{"formula": "(110)-oriented CuAu-type LiBi surface", "case": "14.2 Å film", "xc": "r²SCAN+D3(BJ)", "calculated energy gap [eV]": 0.00, "expt.": "bulk LiBi (P4/mmm): band gap = 0 eV (a metal, no gap)"}
{"formula": "CdI2-type MgI2", "case": "2D sheet, 2 layers", "xc": "rVV10", "cleaving energy [J m-2]": 0.26}
{"formula": "hexagonal ordered Ta0.5Nb0.5N", "sg": "P-6m2", "xc": "PET-OMat-S (machine-learned potential)", "bulk modulus K [GPa]": 332}
{"formula": "(110)-oriented L10 PdAu surface", "case": "8.0 Å film", "xc": "GGA-PBEsol", "surface formation energy [J m-2]": 1.63}